Computed values

compound & symmetry & case & theory & remark & result & measured \\
\hline
Fe3AlInSi3 & P-1 & -1% biaxial strain in the (001) plane & HSE06 & - & calculated energy band gap 0.8 eV & - \\
BaCd2P2 & P-3m1 & -1.5% biaxial strain in the (11-20) plane & PBEsol & - & volume per atom 24 Å^3/atom & - \\
Fe3MnC4 & Pmm2 & in the unit cell of MnFe3B4 & r2SCAN & doubtful: a control may not isolate what it is meant to, or may not be quite as described & DOS within ~0.2 eV of EF 0.516 states/eV per atom; spin polarisation of the electronic states near the Fermi level -6.03 %; maximum site-projected spin moment 2.699 Bohr magnetons; orbital magnetic moment of the most magnetic element -0.002 Bohr magnetons & - \\
CsGeO6I & P312 & - & PBEsol & doubtful: two programs disagree under PBEsol & calculated Eg (direct) 2.740 eV & - \\
Ce6IrO12 & R-3 & - & PBEsol & - & ρ 7.500 g cm⁻³; mean nearest-neighbour distance 2.188 angstrom; length of lattice vector a 10.02 angstrom; c-axis lattice parameter 9.366 angstrom; Ce-site bond length averaged over the 7 nearest neighbours 2.356 angstrom & - \\
MnNF & Pmn21 & external pressure of 8 GPa & PBEsol & doubtful: it relaxed to a cell whose proportions differ from the given one's by over 8% & net magnetic moment μ 0.0 μB per atom & - \\
Ir2CoCr13 & P4/mmm & - & r2SCAN & doubtful & DOS within ~0.4 eV of EF 0.569 states/eV per atom; spin polarisation of the electronic states near the Fermi level 80.56 %; G_VRH 109.8 GPa; aggregate Young's modulus Y (VRH) 263.2 GPa; C11 262.9 GPa; C12 86.22 GPa & - \\
Y2SrS3 & P-3m1 & 17% unlike-species pairs, P3m1 ordering & PBEsol & - & volume per atom 22 Å^3/atom & - \\
Ag3SbO4 & P-43n & - & MACE-MPA-0 (machine-learned potential) & - & E_f -0.7 eV per atom & - \\
BaOsFeO6 & P-31m & - & PBEsol+DMFT & - & largest persistent d-electron local moment in the paramagnet 2.961 Bohr magnetons; maximum equal-time d-shell moment 3.213 Bohr magnetons & - \\
HfSrP2O8 & P-3m1 & - & DD-RSH-CAM & - & calculated Eg (direct) 8.414 eV & - \\
Au2Nb3Ti3 & R32 & - & PET-OMat-S (machine-learned potential) & - & E_f -0.2 eV per atom & - \\
Ge2Sn9C5 & R3m & - & PBEsol & - & volume per atom 19 Å^3/atom & - \\
selenium oxydifluoride & P21/m & - & r²SCAN+D3(BJ) & - & G_VRH 8.39 GPa; aggregate Young's modulus Y (VRH) 21.17 GPa; Voigt-Reuss-Hill Poisson ratio ν_VRH 0.262 & - \\
Al5Cu4 & P-1 & - & HSE06 & - & E_f -0.1 eV per atom & - \\
silver gallium diselenide & P-4m2 & - & r²SCAN0 & - & calculated energy band gap 1.8 eV & AgGaSe2 (I-42d): band gap = 1.7 eV (optical absorption edge) \\